Computed values

| compound | symmetry | system | functional | remark | result | experiment |
|---|---|---|---|---|---|---|
| H in Cu–1000 ppm Ti at 275 °C | - | - | DFT (PBE) | - | migration energy barrier 0.355 eV; trap binding energy (EB) 0.177 eV | - |
| RhMgF6 | R-3 | - | r2SCAN meta-GGA | - | degree of elongation of the equilibrium particle shape 1.11; flatness of the equilibrium crystal shape 1; mean surface energy of the equilibrium morphology 0.37 J/m²; formation energy of a 5 nm nanoparticle -2.470 eV atom⁻¹ | - |
| BeCu2Mn | P4/mmm | - | r2SCAN meta-GGA | - | ΔHf -0.07 eV atom⁻¹ | - |
| Ni4AcCa | F-43m | (111) face, spin polarization neglected | r2SCAN meta-GGA | - | specific surface energy 1.02 J/m² | - |
| tetragonal sodium tetrathioantimonate | - | - | r2SCAN meta-GGA | - | magnetic moment 0.00 μB per atom | - |
| O3-type sodium cobalt oxide | - | start: r²SCAN | G₀W₀@r²SCAN | - | lowest direct r2SCAN+G0W0 bandgap 2.88 eV; direct QP gap minus fundamental QP gap (G_0W_0 from r2SCAN) 0.06 eV | - |
| Pt3Li2Cs | P6/mmm | - | DFT (PBE) | - | cell volume per atom 19.2 Å^3/atom | - |
| Ga5Ag5Te6S4 | I-42d | - | r²SCAN+rVV10 | - | ΔHf -0.40 eV atom⁻¹ | - |
| orthorhombic bismuth orthovanadate | - | - | r²SCAN+rVV10 | - | density ρ 6.85 g/cm3; ΔE vs. competing phases 14 meV atom⁻¹; E_coh 5.31 eV atom⁻¹ | density = 6.57 g/cm³ (pucherite, calculated from X-ray cell) |
| niobium mononitride | Fm-3m | - | r²SCAN+rVV10 | - | calculated electronic band gap 0.00 eV | band gap = 0 eV (a metal, no gap) |
| BiPbLa3Ba | P4/nmm | (001) face | DFT (PBE) | - | vacuum work function 1.79 eV | - |
| Al6Mg2CaO12 | P-6 | - | r2SCAN meta-GGA | - | magnetic moment 0.00 μB per atom | - |
| CsDy(SO4)2 | P-3m1 | - | r2SCAN meta-GGA | 4f moments left out | magnetic moment 0.00 μB per atom | - |
| Pd2RaP2 | P4/nmm | - | r2SCAN meta-GGA | - | calculated electronic band gap 0.00 eV | - |
| Cs2CuSbCl6 | Fm-3m | - | r²SCAN+rVV10 | - | ΔHf -1.56 eV atom⁻¹ | - |
| BiPd2Te | P-6m2 | (10-11) face | r2SCAN meta-GGA | - | specific surface energy 0.65 J/m² | - |